DFT results

tetragonal Ni$_{3}$Cu$_{5}$ (space group P4mm, no. 99) / EAM (force field) / polycrystalline shear modulus in the Voigt-Reuss-Hill approximation 59.83 GPa / Hill-averaged Young's modulus 158.4 GPa / elastic stiffness coefficient c$_{11}$ 192.9 GPa / elastic stiffness coefficient c$_{12}$ 127.5 GPa / elastic stiffness coefficient c$_{13}$ 129.8 GPa / elastic stiffness coefficient c$_{33}$ 190.2 GPa
InAl3P3Sb (space group Pmm2), -1% uniaxial strain along [001] / LDA / hole conductivity effective mass (directional harmonic mean) 0.244 m₀
tetragonal ZnCoS$_{2}$ (space group P$\bar{4}$m2, no. 115) / rVV10 / enthalpy of formation -0.37 eV atom⁻¹
24R-SiC / r²SCAN / volume 10.3 Å³ per atom; vs experiment: volume = 10.37 Å³/atom (24-layer polytype, diffraction)
hexagonal InYAl (space group P$\bar{6}$2m, no. 189) / PET-MAD-S 1.6 (machine-learned potential) / volume 23.3 Å³ per atom
rhombohedral ordered Ge$_{1.5}$Si$_{1.5}$N$_{4}$ (space group R3, no. 146), +3% uniaxial strain along [0001], other dimensions held / r²SCAN / electron effective mass 0.32 m₀
cubic RhPtNiGa (space group F$\bar{4}$3m, no. 216), +2.25% biaxial strain in the (110) plane / GGA-PBEsol / computed bandgap 0.00 eV
Sr2WTiO6 (space group C2/m), -2.4% uniaxial strain along [100], other dimensions held / r2SCAN-L / density of states N(E) averaged over approximately E$_{F}$ ± 0.2 eV 0.283 states/eV per atom
tetragonal Ag$_{8}$Cd (space group I4/mmm, no. 139) / r²SCAN / mass per unit volume 10.23 g/cc / nearest-neighbor distance averaged over all atoms 2.899 angstrom / a 8.755 angstrom / c 4.132 angstrom / mean distance between the cadmium site and the 12 closest atoms 2.932 angstrom
tetragonal HfAgSi$_{2}$ (space group P4/nmm, no. 129) / HISS / polycrystalline shear modulus in the Voigt-Reuss-Hill approximation 80.56 GPa / Hill-averaged Young's modulus 201.2 GPa / elastic stiffness coefficient c$_{11}$ 234.4 GPa / elastic stiffness coefficient c$_{12}$ 120.7 GPa / elastic stiffness coefficient c$_{13}$ 81.95 GPa / elastic stiffness coefficient c$_{33}$ 183.6 GPa
tetragonal TaRh (space group P4/mmm, no. 123) / GGA-PBEsol / elastic stiffness coefficient c$_{13}$ 192.7 GPa / elastic stiffness coefficient c$_{33}$ 428.4 GPa / elastic stiffness coefficient c$_{44}$ 122.8 GPa / ν (Hill average) 0.339 / longitudinal sound velocity v$_{l}$ (polycrystalline) 5.036 km s⁻¹ / polycrystalline transverse sound velocity 2.484 km s⁻¹
monoclinic B$_{6}$As$_{5}$Sb (space group Cm, no. 8) / PET-OMAD-S (machine-learned potential) / θ$_{D}$ from the mean sound velocity 571.1 K